Simulation summary

Compound & Space group & System & Functional & Remark & Result & observed \\
\hline
Si2TaZr2 & P4/mbm & silicon-site bismuth (Bi_Si), doped with 12.5% bismuth & BEEF-vdW & doubtful: the average over energy may be far from the value at the Fermi level itself, and can even change the other way & mean density of states in a window of roughly ±0.4 eV centred on EF 0.448 states/eV per atom & - \\
Ba6Pd2Zn & - & (11-20)-oriented slab, ~8 Å thick, indexed on the ordered crystal's axes, outermost Ba replaced by Ca & r2SCAN & - & workfunction 2.51 eV & - \\
PS2Zr2 & R-3m & two-dimensional crystal, 2-layer & rVV10 & - & mean density of states in a window of roughly ±0.2 eV centred on EF 0.405 states/eV per atom & - \\
Hf3TiBi4 & Pmmn & sheet, 2 layers & r²SCAN+D3(BJ) & - & cleavage energy Ecl 0.55 J/m2 & - \\
Ti3TaIn2C2 & P3m1 & (11-20) surface, 6.2 Å film & PBEsol & - & workfunction 3.65 eV & - \\
Co4Fe & I4/m & (110) surface plane, film 8.8 angstroms in thickness & HSE06 & - & theoretical band gap 0.00 eV & - \\
Cl4FeLi & I-4 & lithium-site lead (Pb_Li), substituted fraction x = 1/5 & PBEsol & - & net spin magnetic moment per cell 24 μB; maximum local spin moment 3.648 μB & - \\
monoclinic 1T'-tungsten telluride & - & - & HSE06+D3(BJ) & - & theoretical band gap 0.00 eV & WTe2 (1T' monolayer, Pmn21): band gap 0.06 eV (monolayer, film, doped, ARPES) \\
BrCaO & C2/m & - & HSE06+D3 & - & a 6.342 angstrom; lattice constant b 4.438 angstrom; unit-cell parameter c 9.463 angstrom; density ρ 3.417 g/cc; average nearest-neighbour interatomic distance 2.245 angstrom; conventional unit cell angle β 97.04 ° & - \\
Fe6BGe2 & P-62m & - & HSE06 & - & mean density of states in a window of roughly ±0.4 eV centred on EF 0.306 states/eV per atom; spin polarization around the Fermi energy -33.92 %; maximum local spin moment 2.743 μB & - \\
Hf2ZrSSe3Te2 & Cm & - & rev-vdW-DF2 & - & theoretical band gap 0.00 eV & - \\
InMgScZn & F-43m & magnesium-site gold (Au_Mg), substituted fraction x = 1/8 & HISS & - & mean density of states in a window of roughly ±0.4 eV centred on EF 0.279 states/eV per atom & - \\
rock-salt cadmium(II) selenide & - & cadmium-site sodium (Na_Cd), substituted fraction x = 1/16 & r2SCAN & doubtful: a label or description may not fit the structure that was computed & mean dopant–neighbour distance over the 6 closest atoms 2.948 angstrom & - \\
BiMnSe3 & P2_1/m & (010) surface plane, film 12.7 angstroms in thickness & r2SCAN & - & workfunction 4.97 eV & - \\
GaRhSr & P4/nmm & (100) surface plane, film 8.7 angstroms in thickness & r2SCAN & doubtful & mean density of states in a window of roughly ±0.2 eV centred on EF 0.462 states/eV per atom & - \\
CoSiGe & P4/nmm & - & PET-OMat-S (machine-learned potential) & - & V/N 14.0 A^3/atom & - \\